DFT results

At the LAK level, OsS6Sr2Ti (I4/m, #87) (remark: doubtful: it includes the strain energy of another functional's geometry) shows a formation energy of -1.32 eV per atom.
At the PBE+U level, Bi3Mn2O7 (Cmc21, #36) shows a formation energy of -1.72 eV per atom.
At the rVV10 level, BiGeS7Sb3 (P3m1, #156) (0.5 GPa) shows a change in volume of -1.230 %.
At the HSE06@PBE level, BrSSb (Pnma, #62) shows a calculated band gap of 2.29 eV. Experiment gives it an optical gap of 2.22 eV (optical absorption).
According to PW91, HfHg6Mg (P-6m2, #187) (-2.25% strain applied along the [0001] axis) has a density of states within about 0.2 eV of the Fermi level of 0.417 states/eV per atom, an energy relative to the unstrained cell of 2.345 meV/atom and a uniaxial stress, positive in tension of -1.871 GPa.
At the WC level, O2Si (C2221, #20) ((001)-plane biaxial strain: +2%) shows a calculated smallest direct gap of 5.754 eV. Measurements on unstrained O2Si (P42/mnm) find an optical gap of 8.75 eV (single crystal, 290 K, optical absorption threshold).
At the SevenNet-l3i5 (machine-learned potential) level, LaO6Sr2Ta (R-3, #148) shows an elastic constant C44 of 39.27 GPa, a Poisson's ratio (Hill average) of 0.323, a longitudinal speed of sound in a polycrystal of 5.307 km/s, a transverse speed of sound in a polycrystal of 2.714 km/s and an elastic Debye temperature of 362.3 K.
According to HSE06 hybrid DFT, C2HfSi (P3m1, #156) has a calculated band gap of 1.54 eV.